InCuAl2O4 (P-6m2) / DFT-r2SCAN / mean atomic volume: 10.8 A^3/atom
ScB3N4 (Amm2) / DFT-PBEsol / mean atomic volume: 8.0 A^3/atom
C12H12N2Te2 (P-1), at a pressure of 3 GPa / rVV10 / mean atomic volume: 9.8 A^3/atom
SrCuF4 (I4/mcm) / DFT-r2SCAN / mean atomic volume: 14.2 A^3/atom; vs measured: volume = 14.16 Å³/atom (diffraction)
TiTaNbCo (F-43m) / DFT-PBEsol / mean atomic volume: 15.0 A^3/atom
InGa5AsBi5 (P3m1) / DFT-PBEsol / mean atomic volume: 31.1 A^3/atom
SrAg2SeTe (P3m1) / rev-vdW-DF2 / mean atomic volume: 27.4 A^3/atom
Zr2Au2C (R-3m) / DFT-r2SCAN / mean atomic volume: 17.5 A^3/atom